Measurements on unstrained SiO2 (phase not stated) find a band gap of 9.0 eV (300 K). SiO2 in P6222 (-1.2% uniaxial strain along [1-100]) was studied in PBEsol, where its calculated E_gap equals 5.52 eV.
Within PBE, PtCu2 in C2/m (+1% biaxial strain in the (001) plane) is found to have a calculated E_gap of 0.00 eV.
orthorhombic MgSc2V2Cd in Cmmm, No. 65 (biaxial ε_∥ = +1.6%, (001) plane) was studied in LAK, where its calculated E_gap equals 0.00 eV.
rhombohedral MoTeSe in R3m, No. 160 (biaxial ε_∥ = +3%, (0001) plane) was studied in PBE+D3(BJ), where its calculated E_gap equals 0.39 eV.
Within PBE, a two-dimensional (2D) nanosheet of In2Sb2S3Te3 is found to have a calculated E_gap of 0.26 eV.
Measurements on InSe (hexagonal) find a band gap of 1.32 eV (30 K). monoclinic indium monoselenide was studied in HSE06@PBE, where its calculated E_gap equals 1.11 eV.
In the lab, Si (Fd-3m) shows a band gap of 1.12 eV (adamantine, 300 K). Within GW (G₀W₀@LDA), silicon is found to have a calculated E_gap of 1.22 eV.
When unstrained TiO2 (anatase, I41/amd) is measured, the band gap is 3.2 eV. tetragonal titanium dioxide in P42/nmc, No. 137 (using the HfO2 cell parameters) was studied in GW (G₀W₀@PBE), where its calculated E_gap equals 2.85 eV.
Within revPBE+D3(BJ), orthorhombic silicon disulfide in Ibam, No. 72 (under 2 GPa) is found to have a calculated E_gap of 2.36 eV.
Within LAK, orthorhombic GeSi2C2Sn in Imm2, No. 44 (under 9 GPa) is found to have a calculated E_gap of 0.00 eV.
monoclinic Pb2ZrGeN4 in Cm, No. 8 (biaxial ε_∥ = -1%, (100) plane) was studied in HSE06@PBE, where its calculated E_gap equals 2.43 eV.
orthorhombic HfSnZr2O6Te2 in Fmm2, No. 42 was studied in PBE, where its calculated E_gap equals 0.00 eV.
A two-dimensional (2D) nanosheet of thallium iodide (under an in-plane biaxial strain of +3%) was studied in rev-vdW-DF2, where its calculated E_gap equals 2.78 eV.
monoclinic Sn2LaTaO6 in C2/m, No. 12 was studied in HSE06@PBE, where its calculated E_gap equals 2.42 eV.
Within PBE, cubic DyRh3C in Pm-3m, No. 221 is found to have a calculated E_gap of 0.00 eV.
Experiment gives unstrained ZnTiO3 (R-3) a band gap of 3.06 eV. Within PBE, ecandrewsite (zinc metatitanate) (+2.4% strain applied along the [11-20] axis) is found to have a calculated E_gap of 2.94 eV.
A sheet of GeBi2Te4 was studied in HSE06, where its calculated E_gap equals 0.64 eV.
monoclinic TiSn3S4Se4 in C2/m, No. 12 (+1.2% strain applied along the [001] axis) was studied in r2SCAN, where its calculated E_gap equals 0.36 eV.
tetragonal ordered In0.5Al0.5Sb in P-4m2, No. 115 (biaxial ε_∥ = -2.25%, (001) plane) was studied in revPBE, where its calculated E_gap equals 0.69 eV.
Within HSE06, trigonal ZrPCl in P3m1, No. 156 (biaxially strained by +2.4% in the (0001) plane, cell otherwise fixed) is found to have a calculated E_gap of 2.52 eV.
orthorhombic NaCd in Pmmn, No. 59 was studied in MS2, where its calculated E_gap equals 0.00 eV.
LaYO3 in P3m1 (-1.5% biaxial strain in the (10-10) plane, other dimensions held) was studied in HSE06@PBE, where its calculated E_gap equals 5.90 eV.
trigonal In2GaAlAs4 in P3m1, No. 156 was studied in HSE06, where its calculated E_gap equals 0.73 eV.
Within HSE06@PBE, Mg3Cd5O8 in Pm (on the lattice of Mg3Zn5O8) is found to have a calculated E_gap of 1.95 eV.